Formula; Space group; Case; Method; Remark; Result; experiment
Cu2Cs2TeSe; Pm, No. 6; -; DFT (LDA); -; mean atomic volume 36.2 Å³/atom; -
SnGaKS4; I-4, No. 82; biaxial ε∥ = +0.75%, (001) plane; DFT-r2SCAN; -; mean atomic volume 28.6 Å³/atom; -
HfSr2Se4; I4/mmm, No. 139; -; SevenNet-l3i5 (machine-learned potential); -; E_form -1.63 eV atom⁻¹; -
GaIrV6; Pm-3, No. 200; -; PET-OMat-S (machine-learned potential); -; lowest optical phonon frequency at Γ (imaginary shown as negative) 125.6 cm^-1; -
GeS2; I-42d; +2.4% biaxial strain in the (110) plane; rev-vdW-DF2; doubtful: it relaxed to a cell whose proportions differ from the given one's by over 8%; lowest optical phonon frequency at Γ (imaginary shown as negative) 88.24 cm^-1; -
AlB2-type HfB2; -; -; DFT-PBEsol; doubtful; "ab-plane electron-phonon resistivity at 300 K 4.431 micro-ohm cm; 300 K lattice-scattering resistivity along c 5.504 micro-ohm cm; λe-ph 0.122"; resistivity 8.8 μΩ cm (293 K), resistivity 10 μΩ cm
1T-ZrTe2; P-3m1, No. 164; +3% [11-20] uniaxial strain; r2SCAN+D3(BJ); -; mean transverse normal strain -0.647 %; -
Cs2RbTlPd2S4; Cm; -; DFT-r2SCAN; -; "lowest optical phonon frequency at Γ (imaginary shown as negative) 34.08 cm^-1; direction-averaged optical dielectric constant 6.226; long-wavelength refractive index n∞ averaged over polarisation directions 2.495"; -
NaH2N; C2, No. 5; -; WC; -; mean atomic volume 9.8 Å³/atom; NaH2N (Fddd): volume 11.79 Å³/atom (diffraction)
Ag2Ba2SeTeF2; P4mm, No. 99; biaxial ε∥ = -1.5%, (100) plane; DFT-HSE06; -; calculated band-gap energy 2.19 eV; -
TaHf2N; Cmmm, No. 65; -; OFR2; -; mean atomic volume 15.9 Å³/atom; -
MnLaSbO6; P312, No. 149; -; DFT-HSE06; without LO-TO splitting; highest Γ-point phonon frequency 708 cm^-1; -
CaInLaGa; F-43m; -; PBEsol+D3; without LO-TO splitting; highest Γ-point phonon frequency 172 cm^-1; -
NbBiCa2O6; C2/m, No. 12; -; TPSSh; -; calculated minimum direct band gap 2.846 eV; -
WV6Ge; Pm-3, No. 200; -; GAM; -; mean atomic volume 13.8 Å³/atom; -
MnAuCsTe2; Cmme, No. 67; -; r2SCAN+rVV10; not the ground state; E_form -0.71 eV atom⁻¹; -
Sr2EuAl; P4mm; -; DFT-r2SCAN; -; mean atomic volume 40.1 Å³/atom; -
VTaMgO2F8; Cm, No. 8; -; DD-RSH-CAM; -; calculated minimum direct band gap 7.905 eV; -
SrNiF6; R-3; on the lattice of CaNiF6; evGW0@r2SCAN; -; calculated minimum direct band gap 6.251 eV; -
PbSn; R-3m; -1% uniaxial strain along [1-100]; DFT-r2SCAN; -; mean atomic volume 38.6 Å³/atom; -
Cs2SiS3; C2/m, No. 12; -0.75% [010] uniaxial strain; SCAN+rVV10; -; mean atomic volume 32.4 Å³/atom; -
SiBr3; R-3, No. 148; under 3 GPa; r2SCAN+D3(BJ); -; lowest optical phonon frequency at Γ (imaginary shown as negative) 43.19 cm^-1; -
BeCa3N2O; P4/mmm, No. 123; -; DFT-PBEsol; -; static dielectric constant ε0 16.3; -
Al2GaN3; I4/mmm, No. 139; biaxial ε∥ = -2.4%, (001) plane; DFT-r2SCAN; -; "lowest optical phonon frequency at Γ (imaginary shown as negative) 224.0 cm^-1; orientation-averaged phonon thermal conductivity at 300 K 34.66 W/m-K; basal-plane (⊥ c) lattice thermal conductivity at T = 300 K 39.94 W/m-K; directionally averaged lattice thermal conductivity at 300 K without isotope scattering 34.98 W/m-K"; -
PbMnBr2I2; C2/m; -; HSE06+D3(BJ); -; lowest optical phonon frequency at Γ (imaginary shown as negative) 39.74 cm^-1; -
Co2Al2PbSi; Imma; -; PBEsol+DMFT; -; "highest long-lived on-site d-electron moment in the paramagnetic (PM) phase 0.289 μ_B; largest instantaneous d-shell magnetic moment 1.345 μ_B; effective mass enhancement 1.531"; -
SnPbO3; R-3, No. 148; -; PET-OMAD-S (machine-learned potential); doubtful: it relaxed to a cell whose proportions differ from the given one's by over 8%; mean atomic volume 16.4 Å³/atom; SnPbO3 (Fd-3m): volume 15.39 Å³/atom (diffraction)
ScGaN2; R-3m; on the lattice of ScInN2; SCAN; -; calculated band-gap energy 1.16 eV; -
In3NaP2S2; P-4m2, No. 115; -; PET-OMAD-S (machine-learned potential); -; "Hill-averaged shear modulus GH 15.27 GPa; modulus of elasticity (Hill average) 41.24 GPa; elastic modulus C11 86.78 GPa; elastic modulus C12 18.39 GPa; elastic modulus C13 35.43 GPa; elastic modulus C33 62.39 GPa"; -
Zn3PI3; Pm, No. 6; -; PET-MAD-S 1.6+D3(BJ) (machine-learned potential); -; lowest optical phonon frequency at Γ (imaginary shown as negative) 39.37 cm^-1; -
Sb2SSeTe; P21/m; +1% biaxial strain in the (010) plane; MACE-MPA-0+D3(BJ) (machine-learned potential); without LO-TO splitting; highest Γ-point phonon frequency 234 cm^-1; -
BaSrCuGe; R3m; -; HISS; -; "electronic DOS in a window of about ±0.2 eV centered on the Fermi energy 0.485 states/eV per atom; ⟨vF⟩ 3.268 10⁵ m/s"; -